At the PET-MAD-S 1.6 (machine-learned potential) level, SnGe6Se3S2Te2 (space group Imm2) (at 2 gigapascals) shows a volume per atom of 23.5 Å³/atom.
At the r2SCAN+D3(BJ) level, ordered Hf0.75Zr0.25S0.75Se1.25 (space group Cm) shows a formation enthalpy of -1.69 eV per atom.
At the rev-vdW-DF2 level, TaMo2Se4Te2 (space group P3m1) shows a formation enthalpy of -0.49 eV per atom.
At the MS-B86bl level, NdIrSb (space group I41md) shows a volume per atom of 24.0 Å³/atom.
At the HSE12 level, MgLiP (space group P4/nmm) shows a lowest zone-center optical phonon frequency (negative if imaginary) of 167.0 cm-1.
According to DFT-r2SCAN, ordered Sr0.5Ca0.5Cu2O2 (space group I-4m2) has a volume per atom of 13.9 Å³/atom.
At the DFT-PBEsol level, Pb2CuWO6 (space group C2/m) shows a formation enthalpy of -1.47 eV per atom.
At the DFT-HSE06 level, Y2Cu2In (space group P4/mbm) (remark: doubtful: it includes the strain energy of another functional's geometry) shows a formation enthalpy of -0.43 eV per atom.
According to DFT-PBEsol, CaLaGaSi (space group Amm2) has a K0 of 57 GPa.
At the DFT (LDA) level, Si3As4 (space group P-43m) (uniaxial strain ε = -3% along [111]) shows a calculated band gap of 0.25 eV.
At the MACE-MPA-0 (machine-learned potential) level, CoNiInSb (space group Pmma) shows a lowest zone-center optical phonon frequency (negative if imaginary) of 49.96 cm-1.
According to DFT-r2SCAN, SrNiO3 (space group P63mc) (-2.25% biaxial strain in the (11-20) plane) (remark: doubtful) has a hole conductivity effective mass (directional harmonic mean) of 4.029 m_0.
According to DFT-r2SCAN, MnCoPtAu6 (space group Cm) has a formation enthalpy of -0.09 eV per atom.
According to DFT-PBEsol, ordered Mg0.25Hg0.75Se0.25Te0.75 (space group P3m1) (remark: without LO-TO splitting) has a top zone-centre optical mode of 252 cm-1.
According to PET-OMat-S (machine-learned potential), Y4TiP5 (space group I4/m) has a formation enthalpy of -1.48 eV per atom.
According to GLLB-SC, MgZn5Se2Te4 (space group P3m1) ((0001) in-plane biaxial strain of +2.4%, no out-of-plane cell relaxation) has a hole conductivity effective mass (directional harmonic mean) of 0.304 m_0.
At the DFT-PBEsol level, K2Cd2STeSe (space group Cm) (-0.75% biaxial strain in the (001) plane) shows a me* of 0.19 m_0.
At the DFT-PBEsol level, LiCo2IO6 (space group R3) (ε_biax = -0.75% in the (10-10) plane) shows a volume per atom of 9.6 Å³/atom.
According to DFT-PBEsol, Ba2TiSnS6 (space group P4mm) (-2.4% biaxial strain in the (001) plane) has a volume per atom of 24.7 Å³/atom.
At the MN15-L level, CaB2S4 (space group I4/m) shows a me* of 0.56 m_0.
According to HSE06+D3, yttrium tribromide (space group R-3) has an a-axis length of 7.140 Å, a cell length c of 19.79 Å, a crystal density of 3.748 g/cm³ and a mean nearest-neighbour (NN) spacing of 2.794 Å. When it is measured, a = 7.072, c = 19.15 Å (BiI3 type) and the density is 3.95 g/cm³ (FeCl3 type).
According to HISS, Sc4AgNi2Cd (space group R-3m) has a volume per atom of 18.4 Å³/atom.
At the MACE-MPA-0 (machine-learned potential) level, BaSrCo4P8 (space group P4/mmm) (at 3 GPa) shows a volume per atom of 16.6 Å³/atom.
According to DFT-r2SCAN, Cr2Mo5 (space group C2/m) has a volume per atom of 14.5 Å³/atom.
According to PET-MAD-S 1.6 (machine-learned potential), ScAgHfTe4 (space group Imma) has a G_VRH of 15.68 GPa, an isotropic Young's modulus in the Voigt–Reuss–Hill (VRH) scheme of 42.67 GPa, a νH of 0.361, a longitudinal acoustic velocity (polycrystalline average) of 3.341 km s⁻¹, an isotropic aggregate VS of 1.560 km s⁻¹ and a θD from elastic constants of 166.5 K.
At the rev-vdW-DF2 level, NbMo2PtSe8 (space group P2/m) shows a density of electronic states g(E) within roughly 0.4 eV on either side of the Fermi level of 0.647 states/eV per atom.
At the r2SCAN+D4 level, Hg4Se3S (space group Cc) (remark: doubtful: it includes the strain energy of another functional's geometry) shows a formation enthalpy of -0.21 eV per atom.
At the HSE06+D3 level, C2N4O4S3 (space group C2/c) (-1% biaxial strain in the (001) plane) shows a volume per atom of 15.5 Å³/atom. In experiments on unstrained C2N4O4S3 (C2/c), the volume is 15.61 Å³/atom (293 K, diffraction).
At the DFT-HSE06 level, B5SbAs4 (space group R3m) shows a calculated smallest direct gap of 2.475 eV and a hole conductivity effective mass (directional harmonic mean) of 0.272 m_0.
According to DFT-r2SCAN, ZrMoSi (space group Pnma) (+2% biaxial strain in the (100) plane) has a volume per atom of 17.3 Å³/atom.
According to TPSS, tau-manganese aluminum has a formation enthalpy of -0.29 eV per atom. When MnAl (phase not stated) is measured, the formation enthalpy is -43.4 kJ/mol.
At the DFT-r2SCAN level, ordered Fe3Ga0.5In0.5 (space group P4/mmm) shows a magnetic moment per atom of 1.88 μB/atom.